Within PBEsol, TiVC2(001) (I41/amd) is found to have a γ_surf of 1.64 J m⁻².

Within r2SCAN, aluminum chloride (R-3c) is found to have an atomic volume of 20.3 Å³ per atom. In the lab, AlCl3 (C2/m) shows a volume of 22.09 Å³/atom (diffraction).

Within DD-r²SCANH with spin-orbit coupling, Zn15In2P12 (F222) is found to have a lowest direct band-to-band transition energy minus band gap in DD-r2SCANH of 0.00 eV.

WMo3N6(10-12) (P63/mcm) was studied in r2SCAN, where its γ_surf equals 2.27 J m⁻².

Ca3Sc4Bi4 (Immm) was studied in r2SCAN, where its bulk modulus equals 49 GPa.

Within r²SCANh, HgAlAsTe (Pmm2) is found to have a calculated direct band gap of 1.10 eV, a D_calc of 6.27 g/cm3 and an energy above the lowest-energy combination of other phases of 93 meV atom⁻¹.

uranyl molybdate (P4/nmm) was studied in r2SCAN, where its D_calc equals 3.63 g/cm3, its energy above the lowest-energy combination of other phases equals 51 meV atom⁻¹ and its cohesive energy of the solid equals 6.15 eV/atom.

Sc3B5C (P-62m) was studied in r2SCAN, where its calculated Eg equals 0.00 eV.